PBEsol run on Al4 Ba2 Ge1 Si3 (space group P4̄m2) finished: bulk modulus B = 63 GPa
r2SCAN run on cadmium gallium bismuth telluride (CdGa₄Bi₄Te) (space group R3m) (remark: without LO-TO splitting) finished: highest Γ-point phonon frequency = 192 cm-1
LDA run on trigonal Se (space group P3121) (remark: doubtful: it relaxed to a cell whose proportions differ from the given one's by over 8%) finished: V/N = 23.0 Å³ per atom [measured: volume = 27.10 Å³/atom (diffraction)]
r2SCAN run on sodium indium iodide (Na₄InI₅) (space group Immm), fixed Na₄AgI₅ cell finished: min. optical phonon freq. at Γ (imag. as negative) = 24.34 cm-1
r2SCAN run on scandium indium gallium nitride (ScIn₂GaN₄) (space group C2/m) finished: V/N = 11.5 Å³ per atom
r2SCAN run on chalcopyrite CuInS₂ (space group I4̄2d), under an applied pressure of 4.5 GPa finished: a-axis lattice constant = 5.421 angstrom, lattice parameter c = 10.95 angstrom, density = 5.004 g/cm3, average distance from each atom to its closest neighbor = 2.312 angstrom, shortest Cu nearest-neighbour distance = 2.264 angstrom, maximum first-shell Cu–neighbour separation r_max = 2.264 angstrom [measured: CuInS2 (I-42d) at ambient pressure: a = 5.523, c = 11.12 Å; CuInS2 (chalcopyrite, I-42d) at ambient pressure: density = 4.75 g/cm³]
MN15 run on cesium sodium magnesium arsenide (CsNaMg₂As₂) (space group P4mm) finished: calculated direct gap Eg,dir = 2.340 eV
r2SCAN run on CdPt₂In intermetallic (space group Pmm2) finished: V/N = 17.4 Å³ per atom
r2SCAN run on Y₂CoNiIn₄ intermetallic (space group Amm2) finished: density = 7.622 g/cm3, average distance from each atom to its closest neighbor = 2.718 angstrom, a-axis lattice constant = 7.402 angstrom, b lattice parameter = 4.284 angstrom, lattice parameter c = 10.37 angstrom, average distance from Ni to its 9 nearest neighbors = 2.807 angstrom
r²SCAN+D3(BJ) run on P2S3 (space group P-1) finished: harmonic average of the effective mass of holes over crystal directions = 1.098 m_e, polycrystalline shear modulus in the Voigt-Reuss-Hill approximation = 7.37 GPa, E_VRH = 19.61 GPa, maximum phonon frequency at Γ (simulation cell) = 492.7 cm-1, isotropic Poisson ratio (VRH) = 0.330
GW (G0W0 from r²SCAN) run on silver zinc gallium telluride (AgZn₂GaTe₄) (space group I4̄2m) finished: calculated bandgap energy = 1.85 eV
MACE-MPA-0 (machine-learned potential) run on NaPbSb (space group F-43m) finished: polycrystalline shear modulus in the Voigt-Reuss-Hill approximation = 2.51 GPa, E_VRH = 7.31 GPa, elastic tensor component C11 = 35.93 GPa, elastic tensor component C12 = 22.76 GPa, elastic tensor component C44 = 1.14 GPa, isotropic Poisson ratio (VRH) = 0.455
SevenNet-0 (machine-learned potential) run on Al5 As3 N2 (space group R3m), fixed Ga₅N₂As₃ cell finished: min. optical phonon freq. at Γ (imag. as negative) = 59.13 cm-1
rVV10 run on Ge1 O1 (space group Imm2), under an applied pressure of 1 GPa finished: min. optical phonon freq. at Γ (imag. as negative) = 120.2 cm-1
r2SCAN run on CaCu4Sb2 (space group R-3m) finished: V/N = 18.3 Å³ per atom
HSE06 run on hafnium titanium nitride (Hf₃TiN₄) (space group I4/mmm) finished: calculated bandgap energy = 0.00 eV